Calculated properties

HfZrMoNi (P4mm, no. 99) by HSE -> volume 17.3 Å³ per atom
Mg3NiPd2 (P4/mmm) by r2SCAN+rVV10 -> volume 14.9 Å³ per atom
ordered Cd0.5Hg0.5Se (P3m1, no. 156), 2:2 superlattice by PET-OMAD-S (machine-learned potential) -> volume 28.5 Å³ per atom
La3YAs4 (Cmmm, no. 65) by HSE -> volume 28.3 Å³ per atom
zinc-blende SiGe (F-43m) by PET-MAD-S 1.6 (machine-learned potential) -> volume 21.4 Å³ per atom
PdTl2Cl6 (Fm-3m, no. 225) by GGA-PBEsol -> volume 25.0 Å³ per atom
Nb3Rh (Pm-3n), +1% biaxial strain in the (111) plane by GGA-PBEsol -> volume 16.8 Å³ per atom [experiment: unstrained Nb3Rh (Pm-3n): volume 16.73 Å³/atom (diffraction)]
ZrNb2W (P4/mmm, no. 123) by r²SCAN -> volume 18.6 Å³ per atom
antiperovskite Mg3NSb, biaxial ε∥ = +1.6%, (001) plane by r²SCAN -> volume 16.7 Å³ per atom
LiMn2IO6 (R3, no. 146) by GGA-PBEsol -> volume 11.0 Å³ per atom
AgCuZnSnTe4 (I-4, no. 82) by DFT-LDA -> volume 29.1 Å³ per atom
Rh2In2Sn (P-3m1) by r²SCAN -> volume 19.1 Å³ per atom
VIr2Ga (Fm-3m) by MS-PBEl -> volume 14.0 Å³ per atom
B5PAs3Sb (R3m, no. 160) by vdW-DF3-opt2 -> volume 14.3 Å³ per atom
Cs2TlInF6 (Fm-3m, no. 225) by OFR2 -> volume 20.7 Å³ per atom
wurtzite BeO (P63mc) by PBEsol+D3(BJ) -> volume 6.7 Å³ per atom [experiment: volume 6.90 Å³/atom (diffraction)]
D022 VNi3 by MACE-MPA-0 (machine-learned potential) -> volume 11.3 Å³ per atom [experiment: volume 11.31 Å³/atom (diffraction)]
Sr2MnO4 (I4/mmm, no. 139) by r²SCAN (remark: not the ground state) -> volume 12.8 Å³ per atom [experiment: volume 12.80 Å³/atom (diffraction)]
ordered Hf0.5Ti0.5N (Pmma, no. 51) by r²SCAN -> volume 10.7 Å³ per atom
CuAuI2 (P-4m2, no. 115) by r²SCAN -> volume 30.4 Å³ per atom
ordered BaMgTe0.5Se1.5 (Pm, no. 6) by GGA-PBEsol -> volume 28.2 Å³ per atom
BiAsO4 (I41/a) by DFT-LDA -> volume 12.2 Å³ per atom [experiment: volume 12.58 Å³/atom (diffraction)]
ScHfRuCu (F-43m, no. 216) by r²SCAN -> volume 16.7 Å³ per atom
GaB4P5 (R3m, no. 160) by DFT-LDA -> volume 12.7 Å³ per atom